Computed values

* cubic perovskite O3PbSn: DFT (LDA) V/N 13.2 Å³ per atom; vs lab value: O3PbSn (Fd-3m): volume 15.39 Å³/atom (diffraction)
* C7Si6Sn [R3m], ε_[0001] = -2.4%, uniaxial: DFT (PBEsol) cell length a 3.158 angstrom, length of lattice vector c 52.99 angstrom, mass density 4.042 g/cm3, avg. NN distance r_NN 1.870 angstrom, minimum first-shell distance around Si 1.817 angstrom, maximum distance from Si to its first-shell neighbors 1.917 angstrom
* LuO3Y [P3m1], (0001)-plane biaxial strain: -1%: PET-OMAD-S (machine-learned potential) V/N 12.8 Å³ per atom
* SnGeO3 [C2/m], -1.5% biaxial strain in the (001) plane: PET-OMat-S+D3(BJ) (machine-learned potential) energy relative to the unstrained structure 4.070 meV/atom, mean in-plane stress σ_∥ (positive = tensile) -3.236 GPa
* BaO6SrTi2 [Cm], +3% (001) biaxial strain, out-of-plane dimension fixed: DFT (PBE) theoretical band gap E_g 2.56 eV; vs lab value: Ba0.5Sr0.5TiO3 (alloy, Pm-3m): optical gap 3.05 eV (film, spin-coated at 5500 rpm on Si(100), annealed 850 C, reflectance Tauc plot)
* Al2BGaN4 [Pmm2]: rev-vdW-DF2 cell length a 2.993 angstrom, b-axis length 6.949 angstrom, length of lattice vector c 5.277 angstrom, mass density 2.882 g/cm3, avg. NN distance r_NN 1.676 angstrom
* SrCu2Sb2 [P4/nmm], -1% biaxial strain in the (001) plane: DFT (r2SCAN) V/N 22.2 Å³ per atom
* NbRu2Ti [P4/mmm]: DFT (PBEsol) cell length a 3.056 angstrom, length of lattice vector c 6.310 angstrom, mass density 9.661 g/cm3, avg. NN distance r_NN 2.651 angstrom
* Ba2SnZrO6 [P4/mmm]: SevenNet-0 (machine-learned potential) elastic modulus C44 80.86 GPa
* anti-CdI2-type Ag2O: revPBE+D3(BJ) elastic modulus C13 116.9 GPa, elastic modulus C33 208.7 GPa, elastic modulus C44 45.51 GPa, Poisson's ratio from the Hill-averaged bulk and shear moduli 0.383, polycrystalline P-wave velocity 4.077 km s⁻¹, shear sound speed (polycrystalline) 1.776 km s⁻¹
* ordered Ge0.5Sn0.5I2, 2D slab, in-plane strain: -1.5%, biaxial: DFT (PBE) effective mass of electrons 0.25 mₑ
* Hf2O8TiZr [Pm], (010)-plane biaxial strain: +1.5%: DFT (PBEsol) theoretical lowest direct band-gap energy E_dir 2.969 eV
* ordered Al0.25In0.75P [P-43m], uniaxial [110] strain of +2%, laterally clamped: HSE06@PBE theoretical band gap E_g 1.79 eV; vs lab value: Al0.25In0.75P (alloy, P63mc): band gap 2.05 eV (nanostructure, 300 K, cathodoluminescence)
* 1T-IrTe2: rVV10 (remark: without LO-TO splitting) highest-frequency Γ mode without LO–TO splitting 157 cm⁻¹
* BiF6Rb [R-3]: HSE06@PBE theoretical lowest direct band-gap energy E_dir 5.514 eV
* BN4ScY2 [I4/mmm]: SevenNet-l3i5 (machine-learned potential) bulk modulus 141 GPa